Calculated properties

formula & symmetry & expt. & method & mean atomic volume [A^3/atom] \\
\hline
YAg2In & Fm-3m & volume = 20.66 Å³/atom (diffraction) & DFT (r2SCAN) & 21.0 \\
monoclinic AgMn$_{6}$(P$_{3}$O$_{10}$)(P$_{2}$O$_{7}$)$_{2}$ & No. 11 & volume = 12.21 Å³/atom (diffraction) & r²SCAN+U & 11.8 \\